First-principles data

- C20H20S2 (No. 2), under an applied pressure of 1 GPa: HSE06+D3 calculated band gap 3.4 eV
- MgCN2 (No. 166), ε = -3% along [0001], all other strain components zero: r2SCAN+rVV10 electron effective mass 0.97 m₀
- B1 NbC, under biaxial strain of -0.8% in the (110) plane: MACE-MPA-0 (machine-learned potential) volume 11 Å3/atom [expt.: unstrained NbC (Fm-3m): volume 11.16 Å³/atom (diffraction)]
- Sn2ZnCa2 (No. 12): SG4 volume 26 Å3/atom